Computed values

Formula	Space group	Case	Functional	Remark	Result	lab value
NiAs-type titanium monosulfide	-	-	r2SCAN meta-GGA	-	density of states within about 0.2 eV of the Fermi level 0.532 states/eV per atom; mean Fermi velocity 2.699 10⁵ m/s	-
BaSrHfZrO6	F-43m	-2% biaxial strain in the (001) plane	SevenNet-l3i5 (machine-learned potential)	-	volume 14.4 Å³ per atom	-
Cu₂CoSe₃	P6̄m2	-	DFT (PBE)	-	volume 20.1 Å³ per atom	-
CeLaRu₄	F4̄3m	under 8 GPa	DFT (PBEsol)	-	volume 17.0 Å³ per atom	-
gray arsenic	-	+2.4% strain applied along the [11̄00] axis	PBE+D3(BJ)	without LO-TO splitting	top optical phonon 235 cm⁻¹	unstrained As (R-3m): highest zone-centre phonon 255.7 cm⁻¹ (single crystal, Raman scattering at room temperature)
Al₄TeSeP₂	Fmm2	under 3 GPa	DFT (PBEsol)	-	volume 19.3 Å³ per atom	-
manganese telluride	Fm3̄m	-	DFT (PBEsol)	-	volume 21.8 Å³ per atom	MnTe (P63/mmc): volume 26.62 Å³/atom (diffraction)
PtCo₂Ni	P3m1	-2.4% axial strain along [11̄00] at fixed cross-section	PW91	-	net moment 1.13 μB per atom	-
SiGe₇	P4̄3m	(001) plane strained biaxially by -1.5%	SevenNet-l3i5 (machine-learned potential)	-	volume 22.9 Å³ per atom	-
InB5As2Sb4	P3m1	-	r2SCAN meta-GGA	-	volume 18.9 Å³ per atom	-
RbLi₄La	P6/mmm	-	DFT (PBEsol)	-	lattice constant a 5.222 Å; lattice constant c 8.857 Å; density 2.002 g/cm³; mean distance to the nearest neighbour 3.270 Å; shortest distance from La to its first shell of neighbours 3.392 Å; longest distance from La to its first shell of neighbours 3.392 Å	-
IrCu₂	I4/mmm	-	DFT (PBE)	-	density of states within about 0.2 eV of the Fermi level 0.904 states/eV per atom; mean Fermi velocity 3.727 10⁵ m/s	-
CuAu-I GaAlAs₂	-	(001) plane strained biaxially by -2%	GFN1-xTB (tight binding)	-	energy relative to the unstrained cell 4.991 meV/atom; mean in-plane stress, positive in tension -1.804 GPa	-
Lu₃ZrN₄	Pm3̄m	-	DFT (PBE)	-	volume 13.1 Å³ per atom	-
YGaN₂	R3̄m	-	DFT (PBEsol)	-	mean electron mass 0.40 electron masses	-
δ′-niobium nitride	P6₃/mmc	-	DFT (PBE)	-	energy of formation -1.14 eV per atom	NbN (phase not stated): formation enthalpy -59 kcal/mol, or -1.28 eV/atom (298 K)
Cs₃Cl₂Br	Immm	-	PET-MAD-S 1.6 (machine-learned potential)	-	energy of formation -2.21 eV per atom	-
molybdenum diphosphide	C2/m	-	DFT (PBE)	-	volume 14.8 Å³ per atom	-
HfVSi	F4̄3m	-	DFT (PBE)	-	density 7.322 g/cm³; mean distance to the nearest neighbour 2.667 Å; lattice constant a 6.159 Å; mean distance from the V site to its 8 nearest neighbours 2.667 Å	-
HfVSe4	-	sheet, +0.5% uniaxial strain along a shortest lattice vector	DFT (PBEsol)	-	work function 5.36 eV	-
VW	R-3m	-	DFT (PBE)	-	volume 15.2 Å³ per atom	-
TaVNbCN2	Amm2	+1.5% biaxial strain in the (010) plane	r2SCAN meta-GGA	-	longest distance from Ta to its first shell of neighbours 2.192 Å; strain normal to the (010) plane -0.959 %	-
VNbN₂	P4/mmm	-	DFT (PBEsol)	-	density of states within about 0.2 eV of the Fermi level 0.751 states/eV per atom; mean Fermi velocity 4.553 10⁵ m/s; spin polarisation near the Fermi level 22.08 %; largest spin moment on one atom 0.705 μB	-
AgCuSe	P4/nmm	-	DFT (PBEsol)	-	energy of formation -0.05 eV per atom	-